{"formula": "Ti2Si (100)", "sg": "I4/mcm", "case": "15.2 Å thick", "xc": "HSE12s", "density of states within about 0.2 eV of the Fermi level [states/eV per atom]": 0.458}
{"formula": "indium monotelluride-I", "xc": "r2SCAN", "volume [Å³/atom]": 33.3, "experimental value": "InTe (Fm-3m): volume 29.22 Å³/atom (diffraction)"}
{"formula": "MnAu7", "sg": "I4/mmm", "case": "neutral Mn on the Au site (site 2 of 3), periodic cell with 32 atoms", "xc": "HSEsol", "density of states within about 0.4 eV of the Fermi level [states/eV per atom]": 0.256, "spin polarisation near the Fermi level [%]": 2.34, "net spin moment of the cell [μB]": 4.436, "largest spin moment on one atom [μB]": 4.619}
{"formula": "CrNi5Zn4 (110)", "sg": "P4/mmm", "case": "5.5 Å thick", "xc": "r2SCAN", "remark": "doubtful: the cells may be in different spin or electronic states, so their differences needn't come from the stated change", "surface energy [J/m2]": 1.81}
{"formula": "LaInF6", "sg": "Fm-3m", "case": "Cl substituting for F, 1 in 24", "xc": "DD-r2SCANH", "computed widest gap near the Fermi level [eV]": 10.00, "computed gap between filled and empty levels [eV]": 10.00}
{"formula": "Sc3SnO", "sg": "P4/mbm", "xc": "PBEsol", "remark": "without LO-TO splitting", "top optical phonon [cm-1]": 438}
{"formula": "Mo2Ru5 (11-20)", "sg": "R-3m", "case": "5.4 Å thick", "xc": "r2SCAN", "computed band gap [eV]": 0.00}
{"formula": "La10Ge3As3", "sg": "P-62m", "case": "Pb substituting for Ge, 1 in 6", "xc": "HSE06", "density of states within about 0.4 eV of the Fermi level [states/eV per atom]": 0.736}
{"formula": "BaCuZn2", "sg": "R-3m", "xc": "WC", "energy of formation [eV/atom]": -0.13}
{"formula": "Ag4CuZn5", "sg": "P4/mmm", "xc": "PET-MAD-S 1.6 (machine-learned potential)", "lowest optical phonon at the zone centre (negative if imaginary) [cm⁻¹]": 50.89}
{"formula": "β-Ti3Au", "xc": "HSE06", "density of states within about 0.4 eV of the Fermi level [states/eV per atom]": 0.658}
{"formula": "Sr2AuBi", "case": "thin (110)-oriented layer, thickness ≈ 8 Å, As substituted for the outermost Bi", "xc": "optB88-vdW", "computed smallest direct gap [eV]": 0.343}
{"formula": "SrPdSb (11-20)", "sg": "P-6m2", "case": "4.5 Å thick", "xc": "r2SCAN+D3(BJ)-ATM+SOC", "remark": "doubtful: it includes the strain energy of another functional's geometry", "surface energy [J/m2]": 0.99}
{"formula": "Sc3RhGa3Si2 (10-10)", "sg": "P-62m", "case": "11.3 Å thick", "xc": "PBEsol", "work function [eV]": 3.52}
{"formula": "MnCoGe", "sg": "Pnma", "case": "(010) surface, 5.6 Å film", "xc": "HSEsol", "remark": "doubtful", "density of states within about 0.2 eV of the Fermi level [states/eV per atom]": 0.235, "spin polarisation near the Fermi level [%]": 11.81}
{"formula": "ordered Ga0.4Al0.6N", "sg": "I-4m2", "case": "Sn incorporated on the Al sublattice (site 1 of 2), sublattice concentration 1/15", "xc": "PET-OMat-S (machine-learned potential)", "substitution energy [eV]": 3.68}
{"formula": "ScAgZn2", "sg": "Fm-3m", "xc": "r2SCAN+SOC", "density of states within about 0.4 eV of the Fermi level [states/eV per atom]": 0.354}
{"formula": "Mg2InN", "case": "thin (11-20)-oriented layer, approximately 8 Å thick, indexed in the unit cell of the ordered structure", "xc": "r2SCAN", "computed band gap [eV]": 0.00}
{"formula": "TiGa (001)", "sg": "I4_1/amd", "case": "14.4 Å thick", "xc": "HSE06", "computed band gap [eV]": 0.00}
{"formula": "MgBePo2", "sg": "P-4m2", "xc": "revTPSS", "remark": "doubtful: the cell and its end members may not have kept one structure", "energy of mixing from BePo and MgPo in the F-43m structure [meV/atom]": 56.43}
{"formula": "GaAl5P3Sb3", "sg": "Pmm2", "case": "neutral P-on-Al antisite (next to 4 P), 24-atom cell", "xc": "r2SCAN", "mean outward shift of the defect site's first shell of neighbours [Å]": 0.044, "largest shift of a host atom [Å]": 0.135}
{"formula": "Co5Pd", "sg": "P-3m1", "xc": "SevenNet-0 (machine-learned potential)", "bulk modulus [GPa]": 174}
{"formula": "Nb3W4Mo4", "case": "(100) film, about 14 Å thick (on the ordered crystal's own axes)", "xc": "WC", "density of states within about 0.2 eV of the Fermi level [states/eV per atom]": 0.608}
{"formula": "FeGe5N6O3", "sg": "P1", "case": "middle dopant pair", "xc": "PBEsol", "net spin moment of the cell [μB]": 8, "largest spin moment on one atom [μB]": 2.803, "interaction energy of the pair (negative for attraction) [eV]": -0.026}